DFT results

1. L21 TiRu$_2$Si: revPBE formation energy from the elements -0.86 eV per atom
2. CuAg$_3$S$_2$ (space group I4$_1$/amd), at the r2SCAN geometry: an optimally tuned hybrid with spin-orbit coupling computed minimum direct band gap 0.95 eV; vs lab value: optical gap = 1.05 eV (jalpaite, I41/amd, optical reflectance)
3. berthierite (FeSb$_2$S$_4$): r2SCAN0 (remark: in its own antiferromagnetic order) total magnetic moment per atom 0.00 μB/atom
4. rubidium tetrachloroaurate(III) (RbAuCl$_4$) (space group C2/c): rev-vdW-DF2 average volume per atom 28.7 Å3/atom; vs lab value: volume = 29.33 Å³/atom (diffraction)
5. ScSI (space group Pmmn), on the r2SCAN+rVV10 structure: LC-ωPBE computed minimum direct band gap 7.45 eV
6. PbFeO(BO3) (space group Pnma): vdW-DF-cx m$_{spin}$(Fe) 3.41 μB
7. cubic perovskite barium tin oxide: r2SCAN+rVV10 formation energy from the elements -2.56 eV per atom
8. In$_5$RhCe (space group P4/mmm): r2SCAN+D3 cell parameter a 4.658 Å, c-axis lattice parameter 7.487 Å; vs lab value: a = 4.652, c = 7.542 Å (x-ray diffraction)
9. cobalt ferrite (CoFe$_2$O$_4$) (space group Imma): PBE average volume per atom 10.4 Å3/atom
10. Ga$_4$Pb$_4$GeS$_{12}$ (space group P$\bar{4}$2$_1$c): r2SCAN0 computed E$_{gap}$ 4.09 eV; vs lab value: band gap = 2.35 eV (optical spectrum)
11. alpha-aluminum oxide hydroxide: AM05 isotropic shear modulus 120 GPa, aggregate Young's modulus 286 GPa, polycrystalline Poisson's ratio ν 0.195, elastic constant C$_{11}$ 338 GPa, elastic constant C$_{12}$ 91.0 GPa, elastic constant C$_{13}$ 77.9 GPa; vs lab value: shear modulus = 117.2 GPa (by Brillouin spectroscopy, on a single crystal)
12. tetragonal RhTi: revPBE m$_{spin}$(Ti) 0.00 μB
13. orthorhombic lanthanum gallium oxide: HSEsol formation energy from the elements -2.91 eV per atom
14. BiMn2O5 (space group Pbam): SCAN cell parameter a 7.514 Å, lattice constant b 8.542 Å, c-axis lattice parameter 5.720 Å; vs lab value: a = 7.53, b = 8.528, c = 5.754 Å (orthorhombic Pbam, phase P1 (magnetic ground state), 10 K, synchrotron powder XRD, on the paper's own axes)
15. ZrCuRbS$_3$ (space group Cmcm): AM05 cell parameter a 3.729 Å, lattice constant b 14.816 Å, c-axis lattice parameter 9.701 Å; vs lab value: a = 3.76 Å (single crystal, 293 K, single-crystal X-ray diffraction, on the paper's own axes)
16. Co$_3$LuB$_2$ (space group P6/mmm): revPBE total magnetic moment per atom 0.00 μB/atom